intermetallic Cu₂Ag₂In (Cm) / LDA (remark: doubtful: it includes the strain energy of another functional's geometry) / energy of mixing from Ag4In and Cu4In in the I4/m structure: 51.48 meV/atom
B19 AuTi martensite, (100) biaxial strain, ε = -1% / LDA (remark: doubtful) / volume: 16 Å³/atom [lab value: unstrained AuTi (Pm-3m): volume = 17.23 Å³/atom (diffraction)]
Mg₃ZnO₄ (magnesium zinc oxide) (Pmm2), under an applied pressure of 12 GPa / PET-OMat-S (machine-learned potential) / mean lattice thermal conductivity at 300 K: 35.05 W/(m K) / mean lattice thermal conductivity at 300 K with a single isotope of each element: 36.74 W/(m K)
Sr₅MgS₆ (strontium magnesium sulfide) (C2/m), in the Ca₅MgS₆ lattice / PBEsol / static dielectric constant: 11
LiBiTe₂ (lithium bismuth telluride) (R3̄m) / TASK / hole mass (harmonic mean over directions): 1.079 m_e
Hg₂S₂Te₃Zn₃ (Imm2), +2% [100] uniaxial strain / r2SCAN+D3(BJ)-ATM / volume: 27 Å³/atom
intermetallic VMo (Pm3̄m) / PBEsol / longitudinal speed of sound in a polycrystal: 6.315 km/s / transverse speed of sound in a polycrystal: 2.980 km/s / elastic Debye temperature: 414.1 K
intermetallic V₂Pd (Fmmm) / r2SCAN+SOC (remark: without LO-TO splitting) / highest zone-center phonon: 311 cm-1
SeTe₇Zn₈ (P4̄m2) / PBEsol / hole mass (harmonic mean over directions): 0.184 m_e / shear modulus (Hill average): 24.64 GPa / Young's modulus (Hill average): 63.79 GPa / elastic constant C11: 90.48 GPa / elastic constant C12: 24.04 GPa
ISSc (R3̄m) / optB88-vdW / bulk modulus: 32 GPa
NiNbTe (nickel niobium telluride) (P3m1) / r2SCAN+rVV10 / volume: 18 Å³/atom
ZnAl₂SnN₄ (zinc aluminum tin nitride) (I4̄) / MACE-MPA-0 (machine-learned potential) / volume: 12 Å³/atom
LiK₂AgO₂ (lithium potassium silver oxide) (I4/mmm) / HSE06 / calculated band gap: 3.1 eV
Cd4Zn2SeS3Te2 (C2), -3% biaxial strain in the (001) plane / PBEsol (remark: without LO-TO splitting) / highest zone-center phonon: 295 cm-1
Al₄Ga₂P₃Sb₃ (P3m1) / PET-MAD-S 1.6 (machine-learned potential) / bulk modulus: 62 GPa
intermetallic GdFe₂ (F4̄3m) / HSE06 / density of states within about 0.2 eV of the Fermi level: 1.020 states/eV per atom / spin polarisation near the Fermi level: -77.87 % / largest spin moment on one atom: 7.993 μB